{"compound": "orthorhombic dilanthanum trisulfide (La2S3)", "space_group": "Fddd, orthorhombic", "method": "DFT-PBEsol", "energy of formation [eV per atom]": -2.10, "experiment": "La2.667S4 (alloy, I-43d): formation enthalpy -1573 kJ/mol, or -2.446 eV/atom (experimental value quoted from earlier thermochemical work)"}
{"compound": "CoMoP2", "space_group": "P63/mmc", "method": "WC", "remark": "doubtful: it includes the strain energy of another functional's geometry", "energy of formation [eV per atom]": -0.69}
{"compound": "Ge9C", "space_group": "Cm", "method": "hybrid DFT (HSE06)", "remark": "doubtful: it includes the strain energy of another functional's geometry", "energy of formation [eV per atom]": 0.23}
{"compound": "monoclinic Zr3Cr2N5", "space_group": "C2/m, monoclinic", "method": "hybrid DFT (HSE06)", "remark": "doubtful: it includes the strain energy of another functional's geometry", "energy of formation [eV per atom]": -1.29}
{"compound": "monoclinic Nb3Mo2CrN6", "space_group": "C2/m, monoclinic", "method": "PET-OMat-S (machine-learned potential)", "remark": "not the ground state", "energy of formation [eV per atom]": -0.70}
{"compound": "orthorhombic LaYCo2", "space_group": "Amm2, orthorhombic", "method": "optB86b-vdW", "remark": "doubtful: it includes the strain energy of another functional's geometry", "energy of formation [eV per atom]": -0.13}
{"compound": "orthorhombic Cu4In3Bi", "space_group": "Pmm2, orthorhombic", "method": "MACE-MPA-0 (machine-learned potential)", "energy of formation [eV per atom]": 0.06}
{"compound": "orthorhombic Rb2PdBr2ClI", "space_group": "Amm2, orthorhombic", "method": "PET-MAD-S 1.6+D3(BJ) (machine-learned potential)", "energy of formation [eV per atom]": -1.50}
{"compound": "monoclinic In3P2As", "space_group": "Pm, monoclinic", "method": "DFT-PBEsol", "energy of formation [eV per atom]": -0.20}
{"compound": "orthorhombic TiTa2Si6", "space_group": "C222, orthorhombic", "method": "DFT (LDA)", "remark": "doubtful: it includes the strain energy of another functional's geometry", "energy of formation [eV per atom]": -0.62}
{"compound": "monoclinic In2Ga6Se7S", "space_group": "Cm, monoclinic", "method": "rVV10", "energy of formation [eV per atom]": -0.55}
{"compound": "Ru4Pt", "space_group": "P63/mmc", "method": "SevenNet-l3i5 (machine-learned potential)", "energy of formation [eV per atom]": 0.03}